According to r²SCAN+rVV10, monoclinic LaBi3S6 (No. 11) has a volume of 26.0 Å³/atom. According to r²SCAN+rVV10, orthorhombic OsOF4 (No. 19) has a volume of 13.3 Å³/atom. According to r2SCAN, monoclinic Ac2TiVS6 (No. 14) has a volume of 22.1 Å³/atom. At the r2SCAN level, LaFeN3 (P21/m) shows a volume of 13.1 Å³/atom. According to r²SCAN+rVV10, trigonal KEu2Cl6 (No. 162) has a volume of 32.0 Å³/atom. At the r²SCAN+U level, Na2Sc2MoO6 (C2/m) shows a volume of 12.7 Å³/atom. According to r2SCAN, monoclinic KAgZrS3 (No. 11) has a volume of 23.8 Å³/atom. At the r2SCAN level, orthorhombic Ni3As2 (No. 72) shows a volume of 13.2 Å³/atom. According to r2SCAN, orthorhombic Ti2Ge (No. 62) has a volume of 15.9 Å³/atom. At the r2SCAN level, V2WMn3 (P4/mmm) shows a volume of 13.3 Å³/atom. At the r2SCAN level, monoclinic Yb5Co4Si14 (No. 14) shows a volume of 15.9 Å³/atom. Measurements on it find a volume of 15.66 Å³/atom (diffraction). According to r2SCAN, cubic NaLiTlSb (No. 216) has a volume of 24.4 Å³/atom. At the r²SCAN+rVV10 level, monoclinic C13H21NO4S (No. 5) shows a volume of 7.8 Å³/atom. At the r2SCAN level, triclinic Ni6Ir2Ge (No. 2) shows a volume of 11.8 Å³/atom. According to r2SCAN, orthorhombic Ca2LaRhPt2Pb3 (No. 38) has a volume of 23.5 Å³/atom. According to r²SCAN+rVV10, monoclinic C6H15BrN2O4 (No. 4) has a volume of 9.3 Å³/atom. In the lab, it shows a volume of 9.84 Å³/atom (299 K, diffraction).